- SnSiO4 (P2), +2.4% (010) biaxial strain: DFT-PBEsol distance from Si to its farthest first-shell neighbor 1.652 Å, strain perpendicular to the (010) plane -2.468 %
- ScGeSbTe4 (P2): SCAN calculated band-gap energy 0.00 eV
- TaNbN (P3m1): DFT-PBE ΔHf -0.83 eV per atom
- CsRbHfI6 (F-43m): DFT-PBEsol ΔHf -1.43 eV per atom
- Mg2Zn3O5 (R3m): DFT-PBE calculated band-gap energy 1.37 eV; vs observed: Zn0.6Mg0.4O (alloy, wurtzite, P63mc): optical gap = 4.35 eV (film, 298 K, direct-gap plot, excitonic edge, barrier layer, optical transmittance)
- TaVO5 (P2_1/m), under 20 GPa pressure: DFT (r2SCAN) distance from V to its farthest first-shell neighbor 1.956 Å, volume change -8.699 %
- B3V3N8 (P-6), -4.5% uniaxial strain along [1-100]: DFT-PBEsol volume per atom 9.4 Å³/atom
- Si3Sn (P-4m2), +0.8% biaxial strain in the (001) plane: HSE06@PBE calculated Eg (direct) 1.027 eV
- beta-Sn3N4 (P6_3/m): DFT-PBEsol lowest zone-center optical phonon frequency (negative if imaginary) 35.50 cm-1
- HfZrTi2O8 (P422), -4.5% strain applied along the [110] axis: DFT (r2SCAN) unit-cell parameter a 5.031 Å, unit-cell parameter c 4.903 Å, mass per unit volume 6.622 g/cm^3, ⟨dNN⟩ 1.914 Å, minimum distance from O to its nearest neighbors 1.867 Å, distance from O to its farthest first-shell neighbor 1.875 Å
- PtS2 (P-3m1), +2% biaxial strain in the (0001) plane: PBE+D3(BJ) strain energy 10.28 meV atom⁻¹, mean in-plane normal stress in the tension-positive convention 4.790 GPa
- W2TeO9 (Cmmm): DFT-PBEsol (remark: doubtful) harmonic average of the effective mass of holes over crystal directions 1.693 m_e
- Al4TeSe2S (P3m1): PET-OMat-S+D3(BJ) (machine-learned potential) (remark: without LO-TO splitting) highest-frequency Γ mode without LO–TO splitting 453 cm-1
- α′-Ag3In (Pm-3m): revPBE volume per atom 19.8 Å³/atom; vs observed: volume = 17.79 Å³/atom (diffraction)
- HfSiO4 (P-3m1): DFT-PBE average electron effective mass 0.78 m_e
- SrBaZr2O6 (P4/mmm), +1.5% strain applied along the [100] axis: DFT (r2SCAN) unit-cell parameter c 8.332 Å, mass per unit volume 5.679 g/cm^3, ⟨dNN⟩ 2.256 Å, minimum distance from Ba to its nearest neighbors 2.972 Å, distance from Ba to its farthest first-shell neighbor 3.006 Å, average lateral strain -0.292 %